Computed values

CdAgLaAs2 (space group P3m1); optB88-vdW; mean atomic volume: 25 Å3/atom
rock-salt CaO (space group Fm-3m), +1.5% uniaxial strain along [110]; rigid-ion Morse (force field) (remark: without LO-TO splitting); highest-frequency Γ mode without LO–TO splitting: 396 cm-1; vs measured: unstrained CaO (Fm-3m): highest zone-centre phonon 295 cm⁻¹ (infrared dielectric response)
CaKI2Br (space group P1), ε_biax = +3% in the (001) plane, all other strains zero; r²SCAN; E(ε) − E(0): 8.073 meV/atom; average of the two in-plane principal stresses (tension taken as positive): 0.962 GPa
ZnNiPdCa2 (space group Imm2); r²SCAN+rVV10; density of electronic states g(E) within roughly 0.2 eV on either side of the Fermi level: 0.448 states/eV per atom
AgRuNb2 (space group P4/mmm), lattice parameters set to Nb2RuNi values; GGA-PBEsol; min. optical phonon freq. at Γ (imag. as negative): 168.2 cm-1
FeBa2O3 (space group Immm); HSE (remark: doubtful); compression modulus: 88 GPa
Ti2CaO5 (space group C2); rigid-ion Morse (force field); mean atomic volume: 12 Å3/atom
Cd2Hg2SnS5 (space group Imm2); r²SCAN (remark: without LO-TO splitting); highest-frequency Γ mode without LO–TO splitting: 276 cm-1
As4Se3Te3 (space group Cm); HSE06+D3; calculated lowest direct bandgap: 0.804 eV
TiW4 (space group R-3m); r²SCAN (remark: without LO-TO splitting); highest-frequency Γ mode without LO–TO splitting: 293 cm-1
VHfS3Se (space group P3m1); DFT-LDA; ΔEf: -1.3 eV atom⁻¹
LiRbSe (space group P-6m2); revPBE0; calculated electronic band gap: 3.9 eV
CsLiZnTe2 (space group P3m1); r²SCAN; min. optical phonon freq. at Γ (imag. as negative): 47.01 cm-1
Cd3AgLa2 (space group P-6m2), under 1.5 GPa pressure; SCAN; mean atomic volume: 25 Å3/atom
MgHgZn2S4 (space group R3m), +1.2% biaxial strain in the (0001) plane; PET-MAD-S 1.6+D3(BJ) (machine-learned potential) (remark: without LO-TO splitting); highest-frequency Γ mode without LO–TO splitting: 384 cm-1
CrZr7 (space group Cmmm); GGA-PBEsol; elastic Debye temperature θD: 270.0 K
AlRaO6I (space group P312); MGGAC (remark: doubtful); hole effective mass mh* harmonically averaged over directions: 2.603 m₀
Zn3Ni2Zr (space group P6/mmm); PET-OMat-S (machine-learned potential); mean atomic volume: 14 Å3/atom
rock-salt MgSe (space group Fm-3m); SCAN0; calculated electronic band gap: 3.8 eV; vs measured: MgSe (zincblende, F-43m): band gap 4.0 eV
YAsTe (space group P4/nmm), under 1.5 GPa pressure; HSE; density of electronic states g(E) within roughly 0.2 eV on either side of the Fermi level: 0.259 states/eV per atom
MgZnO2 (space group Pmmn), -0.75% biaxial strain in the (100) plane; DFT-LDA; E(ε) − E(0): 1.298 meV/atom; average of the two in-plane principal stresses (tension taken as positive): -2.986 GPa
Ga2TeSe (space group P-6m2), -2.4% strain applied along the [11-20] axis; GW (G₀W₀@r²SCAN); calculated lowest direct bandgap: 1.572 eV; vs measured: GaTe0.5Se0.5 (alloy, monoclinic, C2/m): band gap 1.8 eV (nanostructure, photoluminescence)
CoVSi (space group F-43m), +2.4% (001) biaxial strain; PET-OMat-S (machine-learned potential); mean atomic volume: 14 Å3/atom; vs measured: unstrained CoVSi (Pnma): volume 12.23 Å³/atom (293 K, diffraction)
Ga2Pt2ScMg (space group P-3m1); SCAN+rVV10; mean atomic volume: 16 Å3/atom